Simulation summary

As measured, AlAgS2 (I-42d) has a band gap of 3.19 eV (the energy of the direct band-edge exciton, at 300 K, by thermoreflectance spectroscopy, on a single crystal). We ran PBE0 on chalcopyrite AlAgS₂ and found that its calculated band gap is 3.8 eV. When RuSb2 (Pnnm) is measured, the formation enthalpy is -50.39 kJ/mol (powder, high-temperature direct synthesis calorimetry). When marcasite-type RuSb₂ is calculated with RPBE, the formation energy is -0.2 eV/atom. Experimentally, LiNbO3 (R3c) has a band gap of 4.0 eV (approximate value). We ran G₀W₀@r2SCAN on ferroelectric LiNbO3 (space group R3c) (on the r2SCAN structure) and found that its calculated band gap is 5.4 eV. Experimentally, BiSbO4 (C2/c) has b = 4.878 Å (single crystal, single-crystal XRD, on the paper's own axes). We ran optB86b-vdW on kyawthuite (BiSbO₄) and found that its lattice constant a is 12.062 Å, its lattice constant b is 4.965 Å, its lattice constant c is 5.506 Å and its cell angle β is 106.22 degrees. When AlTi₃C₂ MAX phase is calculated with vdW-DF-cx (remark: the same as without the splitting, since it is a metal in vdW-DF-cx), the highest phonon at Γ with LO-TO splitting is 670 cm⁻¹. We ran PBE+U on BiMnO3 (space group C2/c) and found that its electronic permittivity is 9.96. When pyrochlore Ti₂Yb₂O₇ is calculated with r2SCANh, the isotropic shear modulus is 116 GPa, the isotropic Young's modulus is 295 GPa, the isotropic Poisson's ratio is 0.271, the elastic constant C11 is 386 GPa, the elastic constant C12 is 129 GPa and the elastic constant C13 is 129 GPa. In the lab, NbSe3 (P21/m) shows a volume of 21.39 Å³/atom (diffraction). We ran rev-vdW-DF2 on NbSe3 (space group P21/m) and found that its volume is 22 Å³/atom.